{"formula": "YAB (YAB)", "sg": "R32, No. 155", "experimental value": "C11 404.7 GPa (295 K, ultrasonic pulse-echo), C12 211.4 GPa (295 K, ultrasonic pulse-echo), C13 97.5 GPa (295 K, ultrasonic pulse-echo)", "xc": "r2SCANh", "aggregate shear modulus [GPa]": 93.4, "polycrystalline Young's modulus E [GPa]": 244, "ν (polycrystalline)": 0.306, "elastic tensor component C11 [GPa]": 426, "elastic tensor component C12 [GPa]": 218, "elastic tensor component C13 [GPa]": 101}
{"formula": "Ag5SbS4", "sg": "Cmc2_1, No. 36", "experimental value": "a = 7.84, b = 12.47, c = 8.54 Å (diffraction, on the paper's own axes)", "xc": "HSE06+D3", "cell length a [Å]": 7.720, "lattice parameter b [Å]": 12.258, "c [Å]": 8.370}